Computed values

PBEsol gives Ba2ZrTiO6 (P4mm) a lowest optical phonon at the zone centre (negative if imaginary) of 86.71 cm⁻¹.
PET-OMat-S (machine-learned potential) gives Nb3W2Mo (P3m1) a volume of 17.0 Å³ per atom.
SevenNet-l3i5 (machine-learned potential) predicts that Mn3Ga (Pm-3n) (remark: not the ground state) has a shear modulus (Hill average) of 71.52 GPa, a Young's modulus (Hill average) of 193.6 GPa, an elastic constant C11 of 324.9 GPa, an elastic constant C12 of 168.3 GPa, an elastic constant C44 of 67.34 GPa and a Poisson's ratio (Hill average) of 0.354.
vdW-DF-C09 predicts that Sn2Re2S7Se (P3m1) (+2% biaxial strain parallel to (0001)) has a density of states within about 0.4 eV of the Fermi level of 0.324 states/eV per atom.
PW91 predicts that HfTiN2 (C2/m) (+2.4% biaxial strain in the (001) plane) has a density of states within about 0.2 eV of the Fermi level of 0.446 states/eV per atom.
SevenNet-0 (machine-learned potential) gives Ge3Si5 (Pmm2) a volume of 21.5 Å³ per atom.
CHGNet 0.3.0 (machine-learned potential) predicts that Ga2AsSb (Pmm2) (-1% biaxial strain parallel to (001)) has a volume of 26.5 Å³ per atom.
PBE gives Ta2O5 (Pmm2) a computed smallest direct gap of 2.720 eV. Experimentally, Ta2O5 (Amm2) has a band gap of 4.0 eV (powder, diffuse reflectance).